When Cu2ZnGeTe3S (Cm) is calculated with PET-OMAD-S (machine-learned potential) (remark: without LO-TO splitting), the highest optical phonon frequency at Γ is 306 cm^-1.
We ran SevenNet-l3i5 (machine-learned potential) on Ca3TaO4 (P2/c) (remark: without LO-TO splitting) and found that its highest optical phonon frequency at Γ is 578 cm^-1.
Experiment gives unstrained ZnTe (F-43m) a highest zone-centre phonon of 176.8 cm⁻¹ (inelastic neutron scattering at room temperature). When hexagonal zinc telluride (P6_3mc) ((10-10) in-plane biaxial strain of +0.75%) is calculated with r²SCAN (remark: without LO-TO splitting), the highest optical phonon frequency at Γ is 176 cm^-1.
As measured, unstrained PtN2 (Pa-3) has a highest zone-centre phonon of 891 cm⁻¹ (Raman). When PtN2 (Pa-3) (-0.75% uniaxial strain along [001]) is calculated with PBEsol (remark: without LO-TO splitting), the highest optical phonon frequency at Γ is 920 cm^-1.
When InGaS2Se (Cmc2_1) (-2.25% [010] uniaxial strain) is calculated with r2SCAN+D3(BJ) (remark: without LO-TO splitting), the highest optical phonon frequency at Γ is 388 cm^-1.
When YScCu4 (C2/m) is calculated with PBEsol (remark: without LO-TO splitting), the highest optical phonon frequency at Γ is 260 cm^-1.
When PtPdSe4 (C2/m) (+1.5% (100) biaxial strain, out-of-plane dimension fixed) is calculated with r2SCAN+D3(BJ) (remark: without LO-TO splitting), the highest optical phonon frequency at Γ is 228 cm^-1.
We ran PET-OMAD-S (machine-learned potential) on Ir4Cd4AlB (C2/m) (using the Ir4In4AlB cell parameters) (remark: without LO-TO splitting) and found that its highest optical phonon frequency at Γ is 644 cm^-1.